Simulation summary

Task: estimate the HSE result for GeS5SbScSn (P3m1).
Answer: calculated energy gap 0.92 eV

Task: estimate the DFT-LDA result for C2Ni6ScTe2 (Pm).
Answer: E_f -0.01 eV/atom

Task: estimate the DFT-LDA result for Ge3Si2 (Cm).
Answer: mean nearest-neighbour (NN) distance of silicon for a coordination number of 4 2.377 Å

Q: What does HSE06@PBE give for a (001) slab of rock-salt lithium bromide (Fm-3m) (16.2 Å film)?
A: The VBM depth below vacuum is 7.36 eV.

Q: What does PW91 give for a (10-10) slab of molybdenum phosphide (P63/mmc) (5.5 Å film)?
A: The vacuum work function is 4.79 eV.

Q: What does GGA-PBE give for aluminum replacing lithium (Al_Li) in Ag4LiMg3 (Im-3m) (1 in 4) (remark: doubtful)?
A: The substitutional energy is 0.16 eV.

Task: estimate the HSE result for rutile titanium dioxide.
Answer: calculated energy gap 3.26 eV
As measured, it has a band gap of 3.05 eV (rutile).

Task: estimate the DFT-LDA result for the (100) surface of marcasite-type FeSe2 (Pnnm) (16.5 Å film).
Answer: vacuum work function 4.94 eV

Q: What does RPBE give for neutral antisite aluminum on the gallium sublattice (Al_Ga) in Al2As3Ga (I-4m2) (30-atom cell)?
A: The calculated largest energy gap near the Fermi level is 1.496 eV and the calculated energy gap between occupied and unoccupied states is 1.496 eV.

Q: What does GGA-PBE give for Ba2ZnS3 (Pnma)?
A: The atomic volume is 27.5 Å³/atom.
When it is measured, the volume is 26.74 Å³/atom (diffraction).

Q: What does GGA-PBEsol give for the (010) surface of PbSnS2 (Amm2) (10.3 Å film)?
A: The conduction band minimum below the vacuum level is 3.98 eV.

Task: estimate the EAM (force field) result for Fe3W (Fm-3m).
Answer: GH 98.86 GPa, E_VRH 261.6 GPa, highest Γ-point phonon frequency of the simulation cell 273.2 cm⁻¹, alloy formation energy referenced to the Im-3m phases of tungsten and iron -44.12 meV/atom, νH 0.323 and vL (polycrystal) 5.642 km/s